DFT results

Y3AlO6 in R3 was studied in MACE-MPA-0 (machine-learned potential), where its single-crystal elastic constant C44 equals 71.06 GPa, its polycrystalline Poisson's ratio ν (Hill average) equals 0.303, its polycrystalline longitudinal elastic wave velocity vl equals 6.970 km/s, its transverse sound velocity vt of the polycrystalline aggregate equals 3.706 km/s and its Debye temperature ΘD from the average sound velocity equals 524.1 K.

ScNbN2I2 in P-6m2 (-1.5% uniaxial strain along [0001]) was studied in PBE+D3(BJ), where its density of states within about 0.2 eV of the Fermi energy equals 0.583 states/eV per atom, its E_strain equals 0.875 meV/atom and its stress along the uniaxial loading direction (positive for tension) equals -0.917 GPa.

Within AM05, Ta4WTi2C7 in Cm is found to have a density of states within about 0.4 eV of the Fermi energy of 0.315 states/eV per atom.

An atomically thin sheet of SnBiSbTe4 was studied in HSE03 (remark: doubtful), where its IP equals 5.29 eV.

NbP in P-6m2 (-2.25% biaxial strain in the (10-10) plane, other dimensions held) was studied in SCAN, where its density of states within about 0.2 eV of the Fermi energy equals 0.263 states/eV per atom, its avg. Fermi velocity vF equals 3.507 10⁵ m/s, its E_strain equals 26.79 meV/atom and its mean in-plane normal stress in the tension-positive convention equals -12.25 GPa.

Within MACE-MPA-0+D3(BJ) (machine-learned potential), LaYAl2O6 in P-3m1 is found to have a mean atomic volume of 12.6 A^3/atom.

Within PET-OMAD-S (machine-learned potential), TaNbN2 in P4/mmm is found to have an arithmetic mean of the Voigt and Reuss shear moduli of 154.5 GPa, an isotropic Young's modulus in the Voigt–Reuss–Hill (VRH) scheme of 404.3 GPa, a single-crystal elastic constant C11 of 533.4 GPa, a single-crystal elastic constant C12 of 336.4 GPa, a single-crystal elastic constant C13 of 178.3 GPa and a single-crystal elastic constant C33 of 712.2 GPa.

CdZnSiTe4 in Ama2 was studied in DFT-PBE (remark: doubtful), where its directionally averaged hole effective mass (harmonic mean) equals 0.292 mₑ.

Within DFT-r2SCAN, GdLuO3 in P3m1 is found to have a highest spin moment of any atom of 6.746 μ_B.

Within PET-OMAD-S (machine-learned potential), monoclinic caustic soda (+3% uniaxial strain along [010]) is found to have a mean atomic volume of 10.2 A^3/atom. When unstrained NaOH (P21/m) is measured, the volume is 10.98 Å³/atom (diffraction).

Within GFN1-xTB (tight binding), nickel monosilicide in P6_3/mmc is found to have a relative energy vs. the Pnma polymorph of 34.94 meV/atom.

Within MACE-MPA-0+D3(BJ) (machine-learned potential), BaAg2SnSe4 in I222 (+1.5% uniaxial strain along [001]) is found to have a mean atomic volume of 27.3 A^3/atom. In the lab, unstrained BaAg2SnSe4 (I222) shows a volume of 27.81 Å³/atom (298 K, diffraction).

Within MACE-MPA-0 (machine-learned potential), Rb2CdSe2O6 in R-3m is found to have an E_form of -1.42 eV atom⁻¹.

beta-MoB in Cmcm was studied in DFT-PBE, where its density of states within about 0.2 eV of the Fermi energy equals 0.460 states/eV per atom, its avg. Fermi velocity vF equals 5.702 10⁵ m/s, its orientationally averaged unscreened plasma frequency equals 6.691 eV and its ρ0λ averaged over transport directions equals 7.180 10⁻¹⁶ Ω m².

Within DFT-PBEsol, SrPbO2 in P4/mmm (remark: doubtful) is found to have a lowest zone-center optical phonon frequency (negative if imaginary) of -140.8 cm⁻¹.

Within DFT-PBE, PbCaSn2O6 in P4/mmm (remark: doubtful: it includes the strain energy of another functional's geometry) is found to have an E_form of -1.58 eV atom⁻¹.

MgZnSe2 in Fd-3m was studied in AM05, where its CBM effective mass equals 0.22 mₑ.

Cd3HgTe4 in R3m was studied in r²SCAN+rVV10 (remark: doubtful: it includes the strain energy of another functional's geometry), where its E_form equals -0.42 eV atom⁻¹.

Sr2ZrHfO6 in Amm2 was studied in DFT-PBE, where its CBM effective mass equals 0.60 mₑ.

Pb2CrGaO5 in Ima2 was studied in DFT-r2SCAN, where its net magnetic moment μ equals 0.00 Bohr magnetons per atom.

Within DFT-PBE, Fe6CoPt5 in P4/mmm (on the lattice of Fe6CoNi5) is found to have a density of states within about 0.4 eV of the Fermi energy of 0.951 states/eV per atom, an electron spin polarization in an energy window around EF of 12.56 % and a highest spin moment of any atom of 2.451 μ_B.

Within DFT-PBE, EuZnAlP2 in P2_1/m (+0.75% uniaxial strain along [010]) is found to have a cell parameter a of 6.581 angstrom, a lattice parameter b of 4.211 angstrom, a unit-cell edge length c of 7.184 angstrom, a volumetric mass density of 5.109 g/cm^3, a mean NN distance of 2.528 angstrom and a smallest first-neighbour distance of zinc of 2.471 angstrom.

Within DFT-PBEsol, InPb in Pm-3m (remark: without LO-TO splitting) is found to have a highest phonon wavenumber at q = 0 (without LO–TO splitting) of 79 cm⁻¹.

Within PW91, wurtzite SiGe in P6_3mc (+2% uniaxial strain along [1-100], other dimensions held) is found to have a lowest zone-center optical phonon frequency (negative if imaginary) of 67.61 cm⁻¹.